HSE run on AuRaSF in P4/nmm, No. 129 finished: theoretical Eg (direct) = 1.255 eV
SevenNet-0 (machine-learned potential) run on β-molybdenum digermanide in I4/mmm, No. 139, uniaxial [001] strain of -0.8% (remark: without LO-TO splitting) finished: highest phonon wavenumber at q = 0 (without LO–TO splitting) = 215 cm^-1
MACE-MPA-0 (machine-learned potential) run on NaLiSeO4 in I-4 finished: B0 = 33 GPa
AM05 run on Z-phase CrTaN in P4/nmm, No. 129, biaxial ε∥ = +0.75%, (001) plane finished: D(E) averaged from about 0.2 eV below to about 0.2 eV above EF = 0.369 states/eV per atom, E_strain = 2.999 meV/atom, average in-plane normal stress (+ tensile, − compressive) = 5.756 GPa
HSE12s+SOC run on Nb2HfSrO8 in C2/m, No. 12 finished: shear modulus (VRH average) = 30.13 GPa, E_VRH = 76.36 GPa, highest Gamma-point phonon wavenumber of the calculated cell = 962.2 cm^-1, Poisson's ratio (Hill) = 0.267, vL (polycrystal) = 4.457 km s⁻¹, S-wave velocity of the polycrystalline material = 2.511 km s⁻¹
r²SCAN run on Mn3Pb in P63/mmc (remark: doubtful) finished: elastic constant C44 = 50.16 GPa, Poisson's ratio (Hill) = 0.231, vL (polycrystal) = 3.666 km s⁻¹, S-wave velocity of the polycrystalline material = 2.168 km s⁻¹, elastic-constant Debye temperature TD = 271.9 K
HSE run on KBaBi in F-43m finished: theoretical band-gap energy = 1.2 eV
r²SCAN run on Cu2CaSrSi2 in P4mm, No. 99 finished: E_f = -0.4 eV per atom
HISS+SOC run on AuLa2Ge in Fm-3m, No. 225 (remark: without LO-TO splitting) finished: highest phonon wavenumber at q = 0 (without LO–TO splitting) = 120 cm^-1
BEEF-vdW run on GaNi4Ti in C2/m, No. 12 finished: theoretical band-gap energy = 0.0 eV
r2SCAN+rVV10 run on Co3ScB2 in P6/mmm, No. 191, uniaxial [11-20] strain of +3% finished: volume = 10 Å³ per atom [experiment: unstrained Co3ScB2 (P6/mmm): volume = 10.27 Å³/atom (diffraction)]
SCAN run on AlPt2MgBa in I-4m2, No. 119 finished: D(E) averaged from about 0.2 eV below to about 0.2 eV above EF = 0.436 states/eV per atom